Simulation summary

the potassium copper sulfide KCu₄S₃ in P4/mmm was studied in HSEsol, where its cell volume per atom equals 16.9 Å³ per atom. Within DFT (r2SCAN), B1 Ca1 O5 Ta1 in C2/c is found to have a cell volume per atom of 11.0 Å³ per atom. Within DFT (r2SCAN), LiSO3F in P63 is found to have a cell volume per atom of 18.2 Å³ per atom. In the lab, LiSO3F (C2/m) shows a volume of 13.50 Å³/atom (diffraction). C3 Hf1 O1 Ta5 in R3̄m was studied in r2SCAN+rVV10, where its cell volume per atom equals 13.5 Å³ per atom. Within DFT (r2SCAN), Ca3Ru2Ga2Si4 in Immm is found to have a cell volume per atom of 19.2 Å³ per atom. the iron tungsten chloride FeWCl₆ in Cm was studied in r2SCAN+U+rVV10, where its cell volume per atom equals 24.6 Å³ per atom. the sodium gold antimonide NaAuSb in P6₃/mmc was studied in DFT (r2SCAN), where its cell volume per atom equals 24.7 Å³ per atom. the barium cadmium germanide Ba₅CdGe₃ in P6₃/mcm was studied in DFT (r2SCAN), where its cell volume per atom equals 36.1 Å³ per atom. Within DFT (r2SCAN), the lithium calcium iron nitride LiCa₂FeN₂ in I4̄2m is found to have a cell volume per atom of 15.6 Å³ per atom. CeIrBe intermetallic in P4/nmm was studied in DFT (r2SCAN), where its cell volume per atom equals 18.1 Å³ per atom. Within DFT-PBE, Hf2IrGe in P21/m is found to have a cell volume per atom of 19.0 Å³ per atom. Cl1 I1 Rb1 in C2/m was studied in DFT-PBE, where its cell volume per atom equals 65.0 Å³ per atom. Within DFT (r2SCAN), CrWMoO6 in P312 is found to have a cell volume per atom of 10.5 Å³ per atom. Ag1 P2 S6 Sc1 in P3̄1c was studied in DFT (r2SCAN), where its cell volume per atom equals 22.4 Å³ per atom. Experimentally, it has a volume of 21.28 Å³/atom (diffraction). Within DFT (r2SCAN), the sodium thallium selenide NaTl₃Se₄ in P4/mcc is found to have a cell volume per atom of 27.9 Å³ per atom. orthorhombic NdCoO3 in Pnma was studied in r2SCAN+U, where its cell volume per atom equals 10.8 Å³ per atom. Experimentally, NdCoO3 (Pm-3m) has a volume of 10.72 Å³/atom (diffraction). Within DFT (r2SCAN), the molybdenum gallium boride MoGaB in Cmmm is found to have a cell volume per atom of 13.2 Å³ per atom. Ge2 Mn1 O7 Sr2 in P4̄2₁m was studied in r2SCAN+U, where its cell volume per atom equals 15.2 Å³ per atom. Within r2SCAN+U, the rubidium potassium manganese oxide Rb₂KMnO₄ in Imm2 is found to have a cell volume per atom of 20.2 Å³ per atom. Within hybrid DFT (HSE06), LuAlO3 in C2/c is found to have a cell volume per atom of 12.3 Å³ per atom. the lutetium iron carbide Lu₂Fe₂₄C in P4/mmm was studied in DFT (r2SCAN), where its cell volume per atom equals 12.6 Å³ per atom. Within r2SCAN+U, the magnesium nickel platinum oxide MgNiPtO₄ in Imma is found to have a cell volume per atom of 11.0 Å³ per atom. the sodium strontium bismuth oxide Na₂SrBi₂O₅ in C2 was studied in r2SCAN+rVV10, where its cell volume per atom equals 15.7 Å³ per atom. the sodium samarium niobium oxide Na₉Sm₆NbO₁₆ in P2 was studied in hybrid DFT (HSE06), where its cell volume per atom equals 14.0 Å³ per atom. the bismuth aluminum iodide Bi₂AlI₅ in P2₁/m was studied in r2SCAN+D4, where its cell volume per atom equals 43.5 Å³ per atom. Within DFT (r2SCAN), Ni2ZnSi in P21/m is found to have a cell volume per atom of 11.6 Å³ per atom. RbNa2CrO4 in I-42m was studied in r2SCAN+U, where its cell volume per atom equals 15.5 Å³ per atom. Within DFT-PBE, the uranium hafnium tantalum carbide UHfTa₂C₄ in R3̄m is found to have a cell volume per atom of 12.3 Å³ per atom. Cu1 F2 Mn1 O1 in P1̄ was studied in r2SCAN+rVV10, where its cell volume per atom equals 11.7 Å³ per atom. Within DFT (r2SCAN), polarite (PdBi) is found to have a cell volume per atom of 21.4 Å³ per atom. Measurements on it find a volume of 20.90 Å³/atom (diffraction). Within DFT (r2SCAN), the manganese rhodium hydride MnRhH₂ in P4/mmm is found to have a cell volume per atom of 8.0 Å³ per atom. Within DFT (r2SCAN), Cu1 N1 S1 U1 in P4/nmm is found to have a cell volume per atom of 15.5 Å³ per atom.